Calculated properties

Compound & Symmetry & measured & Theory & Cell volume per atom [Å^3/atom] \\
\hline
SrGe4O9 & C2, no. 5 & SrGe4O9 (P321): volume 12.60 Å³/atom (293 K, diffraction) & BLYP+D3(BJ) & 13.1 \\